First-principles data

Q: What does r2SCAN, for the best-conducting or the mean polarisation give for Er6Ni2Ga (Immm) (remark: above a zero of ε1 at 0.83 eV that is too damped to count)?
A: The first plasmon energy E_p (best-conducting or mean polarisation) is 13.79 eV.

Task: estimate the r²SCAN result for Ac3Cu2Si4 (C2/m).
Answer: volume 23 A^3/atom

Q: What does r²SCAN give for Cu2HfSe3 (C2/m)?
A: The bulk modulus is 54 GPa.

Q: What does r²SCAN give for NdNiRu (Imma)?
A: The density is 9.76 g/cm^3, the decomposition energy (negative if stable) is -7 meV atom⁻¹ and the DOS at the Fermi level is 0.75 per eV per atom.

Q: What does r²SCAN give for Rb2PaF7 (C2/c)?
A: The volume is 17 A^3/atom.
In the lab, it shows a volume of 16.35 Å³/atom (100 K, diffraction).

Q: What does r²SCAN give for high-temperature cubic Ni3Sn?
A: The ΔE_f is -0.1 eV per atom.
In experiments on Ni3Sn (LT, P63/mmc), the formation enthalpy is -93.8 kJ/mol (298 K).

Task: estimate the HSE06 result for GeO5Sr3 (I4cm).
Answer: ΔE_f -2.6 eV per atom

Task: estimate the a photodiode's simulation (drift-diffusion, with HSE06's gap and AMSET on r2SCAN's bands) result for Bi3SbSe6 (P21/m).
Answer: photodiode 3 dB bandwidth 7.90 GHz, bandwidth × quantum efficiency 7.90 GHz, saturation photocurrent density 2946.5 A/cm² and quantum efficiency at a wavelength of 430 nm 100 %

Q: What does r²SCAN give for O9P2Ti2 (C2/m)?
A: The volume is 11 A^3/atom.
Experiment gives O9P2Ti2 (P-1) a volume of 14.88 Å³/atom (diffraction).

Task: estimate the r2SCAN+rVV10 result for AlIn2P3 (I-4m2).
Answer: density 4.09 g/cm^3, decomposition energy (negative if stable) 14 meV atom⁻¹ and cohesive energy per atom 3.74 eV per atom

Q: What does Boltzmann equation in r2SCAN+rVV10 give for Se3SiTl2 (P-1)?
A: The mean relative phonon linewidth at 300 K (BTE, r2SCAN) is 8.53 %.

Q: What does strained cells' levels (r2SCAN, without spin-orbit coupling) give for thiogallate-type Al2CdSe4?
A: The hole deformation potential Ξ_h is 0.8 eV.